With SevenNet-l3i5 (machine-learned potential), we obtain for NiPdSi2 (space group P4mm) (remark: doubtful: it relaxed to a cell whose proportions differ from the given one's by over 8%) a lowest optical phonon at the zone centre (negative if imaginary) of 150.1 cm⁻¹.

Experiment gives PbZr0.5Ti0.5O3 (alloy, P4mm) a refractive index of 2.54 (film, ellipsometry at 633 nm). Experiment gives PbZr0.5Ti0.5O3 (perovskite, P4mm) an electronic permittivity of 5.64 (film, spectroscopic ellipsometry). With GGA-PBEsol, we obtain for Pb2ZrTiO6 (space group Pmm2) (-0.75% biaxial strain in the (001) plane) a lowest optical phonon at the zone centre (negative if imaginary) of 44.00 cm⁻¹, a mean electronic relative permittivity of 6.499 and a long-wavelength refractive index (mean over directions) of 2.549.

With GGA-PBEsol, we obtain for AlN2V7 (space group Fm-3m) a lowest optical phonon at the zone centre (negative if imaginary) of 42.74 cm⁻¹.

With GGA-PBEsol, we obtain for RuTa5W4 (space group P4/mmm) a lowest optical phonon at the zone centre (negative if imaginary) of 45.59 cm⁻¹.

Calculations on ordered Hf0.5Zr0.5Ni2 (space group F-43m) with SevenNet-l3i5 (machine-learned potential) yield a lowest optical phonon at the zone centre (negative if imaginary) of 84.34 cm⁻¹.

With SevenNet-0 (machine-learned potential), we obtain for Pd3Si4 (space group C2/m) a lowest optical phonon at the zone centre (negative if imaginary) of 62.24 cm⁻¹.

Calculations on SrRh2SiGe (space group I4mm) with PET-MAD-S 1.6 (machine-learned potential) yield a lowest optical phonon at the zone centre (negative if imaginary) of 128.2 cm⁻¹.

Calculations on MnCo7 (space group Fm-3m) with SevenNet-l3i5 (machine-learned potential) yield a lowest optical phonon at the zone centre (negative if imaginary) of 110.9 cm⁻¹.